First-principles data

compound & symmetry & system & functional & result & observed \\
\hline
As2 Sr1 Zn2 & P-3m1 & - & PBEsol & crystallographic density Dx 5.596 g/cm3; mean NN distance 2.640 Å; unit-cell parameter a 4.190 Å; lattice parameter c 7.187 Å; mean distance d_avg of the 4 nearest atoms from the Zn site 2.538 Å & a = 4.223, c = 7.268 Å (powder X-ray diffraction) \\
Br1 K1 O3 & R3m & - & PBEsol & crystallographic density Dx 3.332 g/cm3; mean NN distance 1.915 Å; unit-cell parameter a 5.927 Å; lattice parameter c 8.207 Å; mean distance d_avg of the 6 nearest atoms from the Br site 2.231 Å & density = 3.27 g/cm³ (hexagonal, 298 K), a = 6.011, c = 8.152 Å \\
NaLi3F4 & Pm-3m & - & PBEsol & crystallographic density Dx 2.645 g/cm3; mean NN distance 2.111 Å; unit-cell parameter a 4.221 Å; average distance between Li and its 6 nearest neighbours 2.111 Å; average distance between Na and its 6 nearest neighbours 2.111 Å & - \\
Mg3In2 & R-3m & - & PBEsol & crystallographic density Dx 4.355 g/cm3; mean NN distance 3.009 Å; unit-cell parameter a 5.108 Å; lattice parameter c 15.32 Å; first-shell ⟨d⟩ at the Mg site 3.190 Å & - \\
Br1 Cu1 & P6_3mc & - & PBEsol & crystallographic density Dx 5.457 g/cm3; mean NN distance 2.414 Å; unit-cell parameter a 3.938 Å; lattice parameter c 6.499 Å; mean distance d_avg of the 4 nearest atoms from the Br site 2.420 Å & a = 4.06, c = 6.66 Å (wurtzite, listed as 300 K, but phase stable only at 658-743 K); Br1 Cu1 (sphalerite, F-43m): density = 5.26 g/cm³ (shock-synthesized, metastable contracted cell) \\
Ag2Ga3 & P-3m1 & - & PBEsol & crystallographic density Dx 7.713 g/cm3; mean NN distance 2.638 Å; unit-cell parameter a 4.378 Å; lattice parameter c 5.512 Å; mean distance d_avg of the 11 nearest atoms from the Ag site 2.828 Å & - \\
Ge1 Pb1 & F-43m & - & PBEsol & crystallographic density Dx 7.362 g/cm3; mean NN distance 2.737 Å; unit-cell parameter a 6.320 Å; mean distance d_avg of the 4 nearest atoms from the Pb site 2.737 Å & - \\
NaCl-type SnAs & - & +1% uniaxial strain parallel to [001] & PBEsol & crystallographic density Dx 6.853 g/cm3; mean NN distance 2.852 Å; minimum distance from Sn to its nearest neighbors 2.852 Å; largest Sn–ligand distance in the first coordination shell 2.885 Å; ⟨ε⊥⟩ -0.148 % & - \\
tetragonal LaC2 & I4/mmm & - & PBEsol & crystallographic density Dx 5.471 g/cm3; mean NN distance 1.735 Å; unit-cell parameter a 3.892 Å; lattice parameter c 6.528 Å; mean distance d_avg of the 10 nearest atoms from the La site 2.785 Å & density = 5290 kg/m³ (CaC2 type), a = 3.92, c = 6.56 Å (CaC2 type, tetragonal) \\
N1 W1 Zr1 & P3m1 & - & PBEsol & crystallographic density Dx 11.67 g/cm3; mean NN distance 2.153 Å; unit-cell parameter a 3.131 Å; lattice parameter c 4.843 Å; mean distance d_avg of the 3 nearest atoms from the Zr site 2.226 Å & - \\
C1 Si1 Ta2 & Pmm2 & - & r2SCAN & crystallographic density Dx 11.56 g/cm3; mean NN distance 2.357 Å; unit-cell parameter a 2.894 Å; cell length b 3.085 Å; lattice parameter c 6.464 Å; first-shell ⟨d⟩ at the Ta site 2.239 Å & - \\
Al1 Ga2 N3 & P-3m1 & - & PBEsol & crystallographic density Dx 6.378 g/cm3; mean NN distance 2.073 Å; unit-cell parameter a 2.946 Å; lattice parameter c 7.220 Å; mean distance d_avg of the 6 nearest atoms from the Ga site 2.101 Å & - \\
cubic BaF2 & - & - & PBEsol & crystallographic density Dx 4.972 g/cm3; mean NN distance 2.669 Å; unit-cell parameter a 6.164 Å; mean distance d_avg of the 8 nearest atoms from the Ba site 2.669 Å & density = 4.85 g/cm³ (single crystal), a = 6.2 Å (cF12) \\
Pb2 S3 Sn1 & I4/mmm & - & PBEsol & crystallographic density Dx 6.965 g/cm3; mean NN distance 2.890 Å; unit-cell parameter a 4.136 Å; lattice parameter c 17.55 Å; mean distance d_avg of the 6 nearest atoms from the S site 2.925 Å & - \\
inverse perovskite LiBaF3 & - & +2% uniaxial strain parallel to [001] & PBEsol & crystallographic density Dx 5.349 g/cm3; mean NN distance 2.141 Å; minimum distance from F to its nearest neighbors 1.968 Å; largest F–ligand distance in the first coordination shell 2.017 Å; ⟨ε⊥⟩ -0.491 % & unstrained LiBaF3 (Pm-3m): density = 5.2 g/cm³ \\
Ti2ZrC3 & I4/mmm & - & PBEsol & crystallographic density Dx 5.642 g/cm3; mean NN distance 2.136 Å; unit-cell parameter a 3.147 Å; lattice parameter c 13.26 Å; mean distance d_avg of the 6 nearest atoms from the Zr site 2.243 Å & - \\
Ca1 O1 & - & - & PBEsol & crystallographic density Dx 3.419 g/cm3; mean NN distance 2.388 Å; unit-cell parameter a 4.776 Å; mean distance d_avg of the 6 nearest atoms from the O site 2.388 Å & density = 3.4 g/cm³ (cubic, 293 K), a = 4.797 Å (face-centred cubic) \\
rock-salt BaSe & Fm-3m & biaxially strained by -2% in the (001) plane & PBEsol & crystallographic density Dx 5.273 g/cm3; mean NN distance 3.213 Å; minimum distance from Se to its nearest neighbors 3.213 Å; largest Se–ligand distance in the first coordination shell 3.298 Å; lattice strain perpendicular to the (001) planes 0.594 % & unstrained BaSe (Fm-3m): density = 4.937 g/cm³ \\
C4 Nb1 Ta3 & P4/mmm & - & PBEsol & crystallographic density Dx 12.95 g/cm3; mean NN distance 2.212 Å; unit-cell parameter a 3.143 Å; lattice parameter c 8.875 Å; mean distance d_avg of the 6 nearest atoms from the Nb site 2.224 Å & - \\
Au1 Hf2 & I4/mmm & - & PBEsol & crystallographic density Dx 15.54 g/cm3; mean NN distance 2.935 Å; unit-cell parameter a 3.207 Å; lattice parameter c 11.51 Å; mean distance d_avg of the 12 nearest atoms from the Au site 3.026 Å & a = 3.231, c = 11.606 Å (C11b) \\
hcp Na & - & - & PBEsol & crystallographic density Dx 1.075 g/cm3 & density = 1.009 g/cm³ (hcp, 5 K, X-ray) \\
C15 CaPt2 & Fd-3m & - & PBEsol & crystallographic density Dx 13.00 g/cm3; mean NN distance 2.843 Å; unit-cell parameter a 7.603 Å; mean distance d_avg of the 6 nearest atoms from the Pt site 2.688 Å & a = 7.629 Å (powder) \\
In3Sn & I4/mmm & - & r2SCAN & crystallographic density Dx 7.215 g/cm3; mean NN distance 3.305 Å; unit-cell parameter a 4.674 Å; lattice parameter c 9.759 Å; average distance between In and its 12 nearest neighbours 3.354 Å; average distance between Sn and its 12 nearest neighbours 3.354 Å & - \\
wurtzite GaN & P63mc & - & PBEsol & crystallographic density Dx 6.112 g/cm3; mean NN distance 1.946 Å; unit-cell parameter a 3.183 Å; lattice parameter c 5.186 Å; mean distance d_avg of the 4 nearest atoms from the Ga site 1.948 Å & density = 6.15 g/cm³ (wurtzite, 300 K), a = 3.189, c = 5.185 Å (hexagonal) \\